Simulation summary

Task: estimate the r2SCAN+DMFT on the frontier bands at 600 K, paramagnetic result for Ge₂VO₆ in P4₂/mnm, No. 136 (bands: r2scan, kelvin: 600).
Answer: paramagnet's gap by DMFT on the frontier bands 2.6 eV and paramagnet's lasting local moment along one axis by DMFT on the frontier bands 1 μB

As measured, GeO2 (rutile, P42/mnm) has a band gap of 4.68 eV (10 K, optical absorption).
Task: estimate the derived from HSE06 and from r2SCAN's bands fitted to HSE06's (with spin-orbit coupling) result for GeO₂ in I4₁/amd, No. 141 (temperature: 300, bands: hse06, carriers: electrons, doping: 19).
Answer: computed band gap with spin-orbit coupling 4.48 eV

Q: What does DD-r2SCANH with spin-orbit coupling give for SnGa₄O₈ in C2/m, No. 12?
A: The computed band gap is 5.45 eV.

Task: estimate the r2SCAN result for Mg₃ScSi₄ in Pmm2, No. 25.
Answer: width of the hyperbolic range of photon energy 0.00 eV, chroma C* 4, lightness L* 73, redness a* 3, yellowness b* 2 and least plasma energy over polarisations 2.62 eV

Task: estimate the r2SCAN with the coupling to phonons result for Cu₆RhMg₄P₆ in Im3̄m, No. 229 (spin-orbit: if heavy).
Answer: Sommerfeld coefficient γ in r2SCAN, with any correction for spin-orbit coupling 24.25 mJ/(mol K²)

In experiments on BaSiF6 (R-3m), the density is 4.279 g/cm³.
Task: estimate the r2SCAN result for BaSiF₆ in R3̄m, No. 166.
Answer: density 4.44 g/cm³ and cohesive energy 5.34 eV/atom

Task: estimate the r2SCAN result for the (100) GeClF surface in P2₁3, No. 198.
Answer: surface energy 0.06 J/m²

Task: estimate the r2SCAN result for Y2BiS in R-3m.
Answer: volume 26.0 Å³ per atom